- Mg3ZnO4 in R-3m, (11-20) surface, 7.5 Å film: DFT-PBE theoretical band gap 1.33 eV
- ScInN2 in P4/mmm, (110) surface, 4.5 Å film: PBE0 theoretical band gap 1.44 eV
- Co₃Mn₃AsP₂ in P6̄2m: DFT (LDA) theoretical band gap 0.00 eV
- Ta₂C in I4/mcm: DFT (LDA) theoretical band gap 0.00 eV [experiment: Ta2C (hexagonal L'3 type, P63/mmc): band gap 0 eV (a metal, no gap)]
- Si₂GeO₆ in C2: HSE06@PBE theoretical band gap 6.49 eV
- Nb₂SC MAX phase in P6₃/mmc: PBE+rVV10L theoretical band gap 0.00 eV [experiment: band gap 0 eV (a metal, no gap)]
- ordered Hf₀.₅Zr₀.₅O₂ in I4₁/a: GW (G0W0@PBEsol) theoretical band gap 5.98 eV
- wurtzite SiC, (101̄0)-oriented surface, H-terminated 5.4 Å slab: HSE06@PBE theoretical band gap 4.47 eV [experiment: bulk SiC (2H, P63mc): band gap 3.2 eV]
- stishovite (SiO₂), (001)-oriented surface, 5.3 Å thick: DFT-r2SCAN theoretical band gap 5.14 eV [experiment: bulk SiO2 (P42/mnm): optical gap 8.75 eV (single crystal, 290 K, optical absorption threshold)]
- WC-type NbN, (112̄0)-oriented surface, 14.8 Å thick: DFT (LDA) theoretical band gap 0.00 eV [experiment: bulk NbN (phase not stated): band gap 0 eV (a metal, no gap)]
- NiClBr in R3m, two-dimensional structure, 2-layer-thick film: DFT-r2SCAN theoretical band gap 1.49 eV
- Ag3TaSe4 in P-43m: DFT-PBE theoretical band gap 1.56 eV
- Zn₂CdMg₃O₆ in P3m1: PBE+D3(BJ) theoretical band gap 1.64 eV
- MgS in P6₃mc, (101̄0)-oriented surface, 3.5 Å thick: PBE0@PBE theoretical band gap 5.28 eV
- Ni₂SbTe₂ in P6₃/mmc, two-dimensional structure, 2-layer-thick film: rev-vdW-DF2 theoretical band gap 0.00 eV
- SnHfZn₂O₆ in R3: HSE03 theoretical band gap 4.23 eV